{"formula": "La2LuAlS6", "sg": "R3", "xc": "HSE06", "calculated smallest direct gap [eV]": 3.333}
{"formula": "InGaB2N4", "sg": "Amm2", "case": "+3.6% [010] uniaxial strain", "xc": "r²SCAN", "longest distance from B to its first shell of neighbours [Å]": 1.877, "mean transverse strain [%]": -0.724}
{"formula": "γ-tellurium dioxide", "xc": "HSE06", "calculated band gap [eV]": 4.25, "observed": "TeO2 (amorphous): optical gap 3.79 eV (bulk glass)"}
{"formula": "strontium magnesium oxide (SrMg2O3)", "sg": "Immm", "case": "cell parameters taken from BaMg2O3", "xc": "PBEsol", "mean distance to the nearest neighbour [Å]": 2.165, "mean distance from the Sr site to its 8 nearest neighbours [Å]": 2.785}
{"formula": "In-Zr-Al compound InZr6Al", "sg": "P4/mmm", "xc": "BEEF-vdW", "volume [Å³/atom]": 21.8}
{"formula": "BaSbAs", "sg": "P3m1", "xc": "PBEsol", "lowest optical phonon at the zone centre (negative if imaginary) [cm⁻¹]": 77.52}
{"formula": "radium zinc tungsten oxide (Ra2ZnWO6)", "sg": "Fm-3m", "xc": "r²SCAN", "density [g/cm³]": 9.441, "mean distance to the nearest neighbour [Å]": 2.159, "lattice constant a [Å]": 8.247, "mean distance from the W site to its 6 nearest neighbours [Å]": 1.938}
{"formula": "Ta-Pt compound TaPt5", "sg": "Cmmm", "xc": "PBEsol", "volume [Å³/atom]": 15.3}
{"formula": "W-Sn compound W3Sn", "sg": "Pm-3n", "xc": "SCAN+rVV10", "energy of formation [eV/atom]": 0.38}
{"formula": "platinum silver boride (Pt2AgB)", "sg": "R3m", "xc": "HISS", "calculated band gap [eV]": 0.00}
{"formula": "Zn2Hg2SSeTe2", "sg": "Fmm2", "xc": "r²SCAN", "remark": "doubtful: the gap is so narrow that the bands may be inverted", "hole mass (harmonic mean over directions) [m_e]": 0.072}
{"formula": "Ti-Mo-Cu compound Ti4MoCu3", "sg": "P4/mmm", "xc": "PBEsol", "volume [Å³/atom]": 14.4}
{"formula": "titanium niobium tin carbide (TiNbSnC)", "sg": "P-3m1", "xc": "r²SCAN", "density of states within about 0.2 eV of the Fermi level [states/eV per atom]": 0.456}
{"formula": "wurtzite indium antimonide", "sg": "P6_3mc", "case": "(0001) plane strained biaxially by -3%", "xc": "r²SCAN", "remark": "without LO-TO splitting", "top optical phonon [cm-1]": 187, "observed": "unstrained InSb (zincblende, F-43m): highest zone-centre phonon 179.6 cm⁻¹ (300 K, polarized micro-Raman)"}
{"formula": "Ta-Mo compound Ta3Mo", "sg": "Immm", "case": "cell parameters taken from Zr3Mo", "xc": "OFR2", "density of states within about 0.2 eV of the Fermi level [states/eV per atom]": 1.079, "mean Fermi velocity [10⁵ m/s]": 3.856}
{"formula": "Lu3S2", "sg": "R-3m", "xc": "r²SCAN", "volume [Å³/atom]": 22.0}
{"formula": "LiGaSSe", "sg": "I2_12_12_1", "xc": "r²SCAN", "energy of formation [eV/atom]": -1.13}
{"formula": "Ti-Ta-Nb-Ir compound TiTaNbIr", "sg": "F-43m", "xc": "HSE06", "lowest optical phonon at the zone centre (negative if imaginary) [cm⁻¹]": 151.9}
{"formula": "Sr2AgAuAsPO8", "sg": "Amm2", "xc": "mBEEF", "hole mass (harmonic mean over directions) [m_e]": 1.840, "energy of mixing from Sr2Ag2AsPO8 and Sr2Au2AsPO8 in the Amm2 structure [meV/atom]": 8.976}
{"formula": "vanadium disilicide (VSi2)", "sg": "Fddd", "case": "(100) plane strained biaxially by -1.5%", "xc": "SevenNet-l3i5 (machine-learned potential)", "remark": "without LO-TO splitting", "top optical phonon [cm-1]": 460}
{"formula": "Pd-In compound PdIn2", "sg": "I4/mcm", "xc": "SevenNet-l3i5 (machine-learned potential)", "elastic constant C44 [GPa]": 14.01, "Poisson's ratio (Hill average)": 0.388, "longitudinal speed of sound in a polycrystal [km/s]": 3.131, "transverse speed of sound in a polycrystal [km/s]": 1.338, "elastic Debye temperature [K]": 163.2}
{"formula": "B3N2P", "sg": "I-4m2", "case": "+4.5% [100] uniaxial strain", "xc": "PET-OMat-S (machine-learned potential)", "energy relative to the unstrained cell [meV/atom]": 21.65, "uniaxial stress, positive in tension [GPa]": 19.30}
{"formula": "Sn2CuIn", "sg": "P4/mmm", "xc": "PET-OMAD-S (machine-learned potential)", "remark": "doubtful: it relaxed to a cell whose proportions differ from the given one's by over 8%", "volume [Å³/atom]": 22.1}
{"formula": "HfTa2Ge2Si4", "sg": "C222", "xc": "PBEsol", "elastic Debye temperature [K]": 489.5}